[r2SCAN meta-GGA] hexagonal Mg2LaHgP3 (P63/mmc): mass density = 4.736 g/cm^3, average nearest-neighbour interatomic distance = 2.630 Å, lattice constant a = 4.270 Å, lattice constant c = 21.37 Å, mean bond length between the Hg site and its 3 nearest neighbours = 2.465 Å
[r2SCAN meta-GGA] trigonal MgCd3Zn2O6 (P3m1): atomic volume = 14 Å³ per atom
[SevenNet-l3i5 (machine-learned potential)] monoclinic Mg2CdHgZnTe5 (Cm): G_VRH = 13.06 GPa, Young's modulus E in the Hill approximation = 34.81 GPa, VRH Poisson's ratio = 0.333, longitudinal wave speed c_L in a polycrystal = 3.186 km s⁻¹, aggregate shear-wave velocity V_S = 1.593 km s⁻¹, Debye temperature from elastic constants = 163.6 K
[HSEsol] cubic Ir2CuAl (Fm-3m) (remark: without LO-TO splitting): highest-frequency Γ mode without LO–TO splitting = 334 cm⁻¹
[SevenNet-l3i5 (machine-learned potential)] rhombohedral Sr2BiSbO6 (R-3): G_VRH = 47.76 GPa, Young's modulus E in the Hill approximation = 126.4 GPa, elastic constant C11 = 208.5 GPa, elastic constant C12 = 100.6 GPa, elastic constant C13 = 74.08 GPa, elastic constant C33 = 171.8 GPa
[r²SCAN+D4] rhombohedral La2AlInO6 (R-3): atomic volume = 12 Å³ per atom
[HSE06 hybrid DFT] hexagonal LuTaN2 (P63/mmc): lowest q = 0 optical phonon frequency ν_opt (minus sign if imaginary) = 88.76 cm⁻¹
[r2SCAN meta-GGA] cubic VCu3 (Pm-3m): lattice constant a = 3.693 Å, mass density = 7.966 g/cm^3, average nearest-neighbour interatomic distance = 2.611 Å
[DFT (PBEsol)] hexagonal MnGeN2 (P63/mmc), same cell size and shape as CoGeN2: average DOS within approximately ±0.2 eV of the Fermi level = 0.423 states/eV per atom, spin polarization near E_F = 0.71 %, highest spin magnetic moment among all atomic sites = 2.168 μB; vs lab value: unstrained MnGeN2 (Pna21): ordered moment = 3.5 μB (for Mn, 298 K)
[DFT-LDA] BiSbAlS4Br (Cm), -2.4% biaxial strain in the (001) plane: computed E_g^dir = 1.565 eV
[HISS] trigonal Ga2AlN3 (P31m): computed E_g^dir = 4.811 eV; vs lab value: Ga2AlN3 (alloy, P63mc): band gap = 4.09 eV (film, photoluminescence peak)
[DFT (PBEsol)] orthorhombic RuAu3 (Cmmm): bulk modulus B_0 = 207 GPa